* Ba2 O6 Ru1 Ti1 (space group P4/mmm, no. 123), under biaxial strain of -1.5% in the (001) plane: PET-OMat-S (machine-learned potential) ΔE vs. the undeformed cell 5.778 meV/atom, average in-plane normal stress (+ tensile, − compressive) -4.869 GPa
* alpha-SnO (space group P4/nmm): DFT (LDA) (remark: without LO-TO splitting) highest-frequency Γ mode without LO–TO splitting 473 1/cm
* C15 RbBi₂: DFT-PBEsol mean atomic volume 36.1 Å^3/atom
* Ba3 O8 Sr1 Zr2 (space group Amm2, no. 38), ε_[001] = +1.5%, uniaxial: HSE06@PBE theoretical E_g (direct) 5.128 eV
* Sn1 Te4 W1 (space group P3m1, no. 156): rev-vdW-DF2 mean atomic volume 28.5 Å^3/atom
* As1 Cu2 Mn2 Sb1 (space group P4mm, no. 99): PW91 (remark: not the ground state) N(E) within ~0.2 eV of E_F 0.579 states/eV per atom, spin polarization near the Fermi level -42.09 %, largest on-site spin moment 3.680 μB
* silicon carbide (SiC) (space group P-6m2, no. 187): PET-MAD-S 1.6 (machine-learned potential) mean atomic volume 8.7 Å^3/atom [observed: SiC (24-layer polytype, R3m): volume 10.37 Å³/atom (diffraction)]
* In1 Lu1 N2 (space group P4/mmm, no. 123): TPSS N(E) within ~0.2 eV of E_F 0.026 states/eV per atom
* PZT 50/50 (Pb₂ZrTiO₆) (space group Pmm2, no. 25), under biaxial strain of -1% in the (100) plane: MACE-MPA-0 (machine-learned potential) (remark: doubtful: it relaxed to a cell whose proportions differ from the given one's by over 8%) mean atomic volume 14.6 Å^3/atom
* SnS2 (space group Fd-3m), +1.5% biaxial strain in the (001) plane: PET-OMat-S (machine-learned potential) mean atomic volume 24.6 Å^3/atom
* ordered Hg₃Sb₁.₅As₀.₅ (space group R-3m, no. 166), lattice fixed to that of Cd₆Sb₃As: DFT (r2SCAN) (remark: doubtful) N(E) within ~0.2 eV of E_F 0.397 states/eV per atom
* rhombohedral Al4C3 (space group R-3m), -1.2% uniaxial strain along [1-100]: DFT-PBE orientationally averaged effective hole mass (harmonic average) 0.702 m_0, ΔE vs. the undeformed cell 1.482 meV/atom, σ (uniaxial, tension positive) -3.381 GPa
* Cr3 Si4 V1 (space group R3, no. 146), under biaxial strain of +1.6% in the (0001) plane: DFT (LDA) mean atomic volume 12.0 Å^3/atom
* Ga2SeS (space group P63mc), +1.5% biaxial strain in the (0001) plane: HSE06@PBE theoretical band gap E_g 1.62 eV
* As1 Os1 P1 (space group Pmn2₁, no. 31): HSEsol theoretical E_g (direct) 1.699 eV
* BaMgOS (space group Cmcm): HSE06@PBE theoretical E_g (direct) 3.712 eV
* SnGeCO (space group P3m1): SevenNet-0 (machine-learned potential) lowest q = 0 optical phonon frequency ν_opt (minus sign if imaginary) 28.55 1/cm
* Ba1 Ca1 Hf2 O6 (space group P4/mmm, no. 123): DFT-PBEsol density 7.552 g/cm³, unit-cell parameter a 4.108 Å
* Ga4 S1 Se6 Te1 Tl4 (space group Amm2, no. 38): DFT-PBEsol effective mass of electrons 0.35 m_0
* Ge1 Se3 Sn2 (space group P-3m1, no. 164), under biaxial strain of -3% in the (10-10) plane: DFT-PBEsol mean atomic volume 23.9 Å^3/atom
* Al3 In1 O8 Zn2 (space group Cm, no. 8): SevenNet-l3i5 (machine-learned potential) ΔE_f -2.26 eV/atom
* strontium stannate (SrSnO₃) (space group Imma, no. 74), under biaxial strain of -4.5% in the (001) plane: DFT-PBEsol mean atomic volume 12.5 Å^3/atom [observed: unstrained SrSnO3 (Pnma): volume 13.07 Å³/atom (diffraction)]
* C2 Si1 Ta1 (space group P3m1, no. 156): DFT (r2SCAN) N(E) within ~0.4 eV of E_F 0.274 states/eV per atom
* As1 I1 Pb1 Sr1 (space group Pmm2, no. 25), under 2 GPa: hybrid DFT (HSE06) theoretical E_g (direct) 1.659 eV
* ordered Hg₀.₂₅Zn₀.₇₅Te (space group P3m1, no. 156): PET-OMat-S+D3(BJ) (machine-learned potential) lowest q = 0 optical phonon frequency ν_opt (minus sign if imaginary) 21.52 1/cm
* LaIr3GeSi (space group P6/mmm), -1.5% biaxial strain in the (0001) plane: DFT-PBEsol strain perpendicular to the (0001) plane 1.016 %
* Pd5AlI2, sheet, -1.5% uniaxial strain in its plane, at right angles to a shortest lattice vector: DFT-PBEsol (remark: doubtful) N(E) within ~0.2 eV of E_F 0.398 states/eV per atom
* beta-quartz silicon dioxide, ε_[0001] = +2%, uniaxial: DFT-PBEsol mean atomic volume 14.1 Å^3/atom [observed: unstrained SiO2 (P6222): volume 13.23 Å³/atom (diffraction)]
* C (space group Ia-3), +1.2% biaxial strain in the (110) plane: DFT-PBEsol effective mass of electrons 0.43 m_0 [observed: unstrained C (diamond, Fd-3m): electron mass 0.386 m_e (single crystal, conductivity, time-resolved cyclotron resonance)]
* Ge2 Hf1 O8 Si1 (space group C2/m, no. 12): DFT-PBEsol theoretical band gap E_g 2.35 eV
* Bi1 K1 Mg1 (space group P4/nmm, no. 129): GW (G₀W₀@PBE) theoretical band gap E_g 0.94 eV [observed: band gap 0.02 eV (single crystal, 5.2 K, scanning tunnelling spectroscopy)]
* Al2 As3 In5 P4 (space group R3m, no. 160): AM05 (remark: doubtful: the gap is so narrow that the bands may be inverted) orientationally averaged effective hole mass (harmonic average) 0.096 m_0